manganese tetraboride (#14) was studied in optB86b-vdW, where its a equals 5.434 angstrom, its b equals 5.350 angstrom, its unit cell dimension c equals 5.467 angstrom and its β angle equals 114.87 degrees. Experimentally, it has a = 5.896, b = 5.367, c = 5.503 Å (monoclinic, P2_1/c setting, powder XRD, on the paper's own axes).